- MgZrHg (space group P4/nmm): BEEF-vdW (remark: doubtful) arithmetic mean of the Voigt and Reuss shear moduli 30.75 GPa, isotropic Poisson ratio (VRH) 0.285, aggregate compressional wave velocity V_P 3.614 km s⁻¹, v_t (polycrystal) 1.980 km s⁻¹, elastic Debye temperature θ_D 233.5 K
- Mg2SnS4 (space group Fd-3m): MACE-MPA-0 (machine-learned potential) cell volume per atom 21.6 Å3/atom
- Pb4SbAsBr2 (space group I-4m2), +3% biaxial strain in the (001) plane: r²SCAN lattice parameter a 6.524 Å, lattice constant c 12.95 Å, mass density 7.143 g/cm³, mean nearest-neighbour (NN) spacing 3.007 Å, minimum first-shell coordination distance d_min of As 2.820 Å, first-shell As bond distance (max.) 3.270 Å
- LaIn3 (space group Pm-3m), at the lattice parameters of CaIn3: PET-MAD-S 1.6 (machine-learned potential) (remark: without LO-TO splitting) maximum zone-center phonon frequency (no LO-TO splitting) 140 1/cm
- La2Zr2SiO9 (space group C2/m): PBEsol heat of formation -3.41 eV atom⁻¹
- Y2Cu2In (space group P4/mbm), +2.4% uniaxial strain along [110]: PBEsol cell volume per atom 20.6 Å3/atom
- MgZnGa4O8 (space group Amm2): PBEsol harmonic mean of the directional hole effective masses 1.860 m₀, median photon energy of the optical transitions 8.979 eV
- stannite-type Cu2HgGeS4: PBEsol cell volume per atom 19.5 Å3/atom; vs measured: volume 19.84 Å³/atom (diffraction)
- Sc2AlInTe6 (space group Cm): rev-vdW-DF2 (remark: doubtful: the cells may differ in a second way, such as a distortion that only some of them made, so their differences needn't come from the stated change) lattice parameter a 20.25 Å, β (conventional cell) 97.31 degrees
- Ti2WCu6 (space group P6/mmm): optB88-vdW cell volume per atom 13.1 Å3/atom
- Cr2InC (space group P63/mmc): PET-OMat-S (machine-learned potential) lowest ω_opt(Γ) (< 0 if imaginary) 62.14 1/cm
- NaAcPb2S4 (space group Cccm): PBEsol heat of formation -1.18 eV atom⁻¹
- Mo3IrN (space group Pm-3m): AM05 calculated band gap 0.00 eV
- PdSe2 (space group Pa-3): HSE03 DOS near E_F (about ±0.4 eV) 0.503 states/eV per atom
- Ba4NiP (space group P2/m), at the lattice parameters of Ba4PtP: PBEsol DOS near E_F (about ±0.2 eV) 0.698 states/eV per atom
- Nb10Pb7 (space group P-31m), -0.8% biaxial strain in the (0001) plane: HSE06 DOS near E_F (about ±0.4 eV) 0.479 states/eV per atom, energy relative to the unstrained structure 1.870 meV/atom, average in-plane normal stress (+ tensile, − compressive) -1.783 GPa